[PBE0] Cd3ZnS3Te [P3m1], +3% biaxial strain in the (0001) plane, other dimensions held: calculated electronic band gap = 1.31 eV
[r²SCAN+D3(BJ)-ATM] rock salt sodium bromide, shear strain of +3.38% between the [110] and [001] directions: calculated electronic band gap = 4.98 eV; vs experiment: unstrained NaBr (NaCl structure, Fm-3m): band gap 7.5 eV
[r2SCAN] cubic Ba3PCl3 [Pm-3m], with the lattice vectors of Sr3PCl3: calculated electronic band gap = 0.65 eV
[HSE06] monoclinic TiZrBa2O6 [C2/m], with the lattice vectors of Sr2ZrTiO6: calculated electronic band gap = 4.05 eV; vs experiment: unstrained TiZrBa2O6 (alloy, Pm-3m): band gap 3.3 eV (diffuse reflectance)
[r²SCAN+D3(BJ)] monoclinic Nb7TaHf [Cm]: calculated electronic band gap = 0.00 eV
[BEEF-vdW] rhombohedral Sn2Si3 [R-3m]: calculated electronic band gap = 0.00 eV
[DD-PBE0] double perovskite strontium aluminum tantalate: calculated electronic band gap = 5.75 eV
[HSEsol] orthorhombic GaScN2 [Pmn21], with the lattice vectors of ScInN2: calculated electronic band gap = 2.87 eV